PBE gives Al2AsSb (space group P-4m2) (+2% biaxial strain in the (001) plane) a theoretical smallest direct gap of 0.590 eV.

HSE06@PBE predicts that Al4P3As (space group I-42m) (+1% biaxial strain in the (001) plane, other dimensions held) has a theoretical smallest direct gap of 2.194 eV.

HSE06@PBE predicts that In2GaAlAs4 (space group Cm) has a theoretical smallest direct gap of 0.895 eV.

HSE06@PBE predicts that a 2D slab of ordered W$_{0.25}$Mo$_{0.75}$O$_3$ (+1% in-plane biaxial strain) has a theoretical smallest direct gap of 4.269 eV.

PBE0@PBE predicts that GeHfO$_8$Si$_2$ (space group Pm, No. 6) has a theoretical smallest direct gap of 4.595 eV.

GW (G₀W₀@PBEsol) predicts that HfSiO4 (space group I-4m2) has a theoretical smallest direct gap of 6.234 eV.

When Al2GaN3 (alloy, P63mc) is measured, the band gap is 4.87 eV (film, optical transmittance and reflectance). HSE06@PBE predicts that Al$_2$GaN$_3$ (space group Pm, No. 6) has a theoretical smallest direct gap of 4.317 eV.

HSE06@PBE gives AlGaInP$_3$ (space group P3m1, No. 156) a theoretical smallest direct gap of 1.766 eV.

GW (G₀W₀@LDA) gives monoclinic LiAsBr4 (space group #12) a theoretical smallest direct gap of 3.523 eV.

HSE06+D4 gives CuGaO$_4$Si (space group Cc, No. 9) ((001) plane strained biaxially by -1.5%) a theoretical smallest direct gap of 2.179 eV.

HSEsol predicts that a 2D slab of BN (ε = +2.4% along the shortest lattice translation, zero transverse strain) has a theoretical smallest direct gap of 5.976 eV.

Measurements on CuGaO2 (Pna21) find a band gap of 1.47 eV (powder, diffuse reflectance absorption edge). HSE06 gives 2H-CuGaO$_2$ a theoretical smallest direct gap of 3.826 eV.